Simulation summary

- Cs2NaIrCl6 (Fm-3m, cubic): r²SCANh calculated band gap 2.82 eV
- tetragonal diiron boride, under 8 GPa: HSE12s calculated band gap 0.00 eV [experiment: Fe2B (I4/mcm) at ambient pressure: band gap = 0 eV (a metal, no gap)]
- Sb3GaAlAs5 (Cm, monoclinic): DFT-LDA calculated band gap 0.00 eV
- Ru2CuAl3 (Cmmm, orthorhombic): HISS+SOC calculated band gap 0.00 eV
- indium(I) selenide (In2Se) (P-3m1, trigonal), (11-20) in-plane biaxial strain of -1%: HSE calculated band gap 0.00 eV
- Cd3Zn5S8 (P3m1): r²SCAN+D3(BJ)+SOC calculated band gap 1.82 eV
- CdLaAuGa (F-43m): HSE calculated band gap 0.00 eV
- half-Heusler ZrRuTe, +2.4% [111] uniaxial strain: DSH calculated band gap 1.38 eV
- MgCd2BeSSe3 (Pm, monoclinic): GGA-PBEsol calculated band gap 1.07 eV
- InAl3P3As (Amm2, orthorhombic), under 0.5 GPa: LMBJ calculated band gap 1.52 eV
- GaAl2PAs2 (I-4m2, tetragonal): DD-r²SCANH calculated band gap 2.19 eV
- titanite-type CaGe2O5 (C2/c, monoclinic), uniaxial [010] strain of -3%, laterally clamped: RS-DDH calculated band gap 6.01 eV
- CaTlSbBr2Cl4 (C2, monoclinic), +3% [001] uniaxial strain: HSE calculated band gap 3.66 eV
- In2GaF5 (I4mm), +2% uniaxial strain along [110]: QSGW calculated band gap 5.57 eV
- BaSi4O9 (C2, monoclinic): GW (G₀W₀@PBEsol) calculated band gap 6.71 eV
- MgZnO2 (P-4m2, tetragonal), under 20 GPa: HSE calculated band gap 4.12 eV [experiment: Mg0.5Zn0.5O (alloy): band gap = 4.5 eV (film, metastable solid solution)]
- CuNiZn2 (P4/mmm, tetragonal): HSE03 calculated band gap 0.00 eV
- In4GaP4As (I-4m2, tetragonal), under 1 GPa: HISS calculated band gap 1.80 eV
- Ni2Te (Cmcm): HSEsol calculated band gap 0.00 eV
- zirconium nickel tin (ZrNiSn) (P63mc, hexagonal): GGA-PBEsol calculated band gap 0.00 eV [experiment: ZrNiSn (F-43m): band gap = 0.46 eV (activation of high-temperature resistivity)]
- C40 chromium disilicide (P6222, hexagonal), +4.5% [11-20] uniaxial strain: DD-r²SCANH calculated band gap 0.73 eV [experiment: unstrained CrSi2 (C40, P6222): band gap = 0.35 eV (single crystal)]
- KLaO2 (P63/mmc): r²SCAN calculated band gap 4.25 eV
- Nb4CN3 (Pmm2): HSE calculated band gap 0.00 eV
- SrSn4Se5 (Immm, orthorhombic), uniaxial [010] strain of -3%, laterally clamped: HISS calculated band gap 0.42 eV
- SrIrRhS6 (P312, trigonal): AM05 calculated band gap 0.00 eV
- Ta3W (Immm, orthorhombic): TM calculated band gap 0.00 eV
- SrAgBi (P63/mmc, hexagonal): DFT-LDA calculated band gap 0.00 eV
- gallium monoiodide (GaI) (C2/m, monoclinic): HSE06+D3(BJ) calculated band gap 1.11 eV
- Mg2NiZn3 (R-3m, rhombohedral): r²SCAN calculated band gap 0.00 eV
- Cd2SSe (I-42d, tetragonal): r²SCAN calculated band gap 1.26 eV
- indium arsenide (InAs) (P4/nmm, tetragonal): DFT-LDA calculated band gap 0.00 eV [experiment: InAs (zincblende, F-43m): band gap = 0.36 eV (298 K)]
- RbICl (Cm): HSE calculated band gap 3.05 eV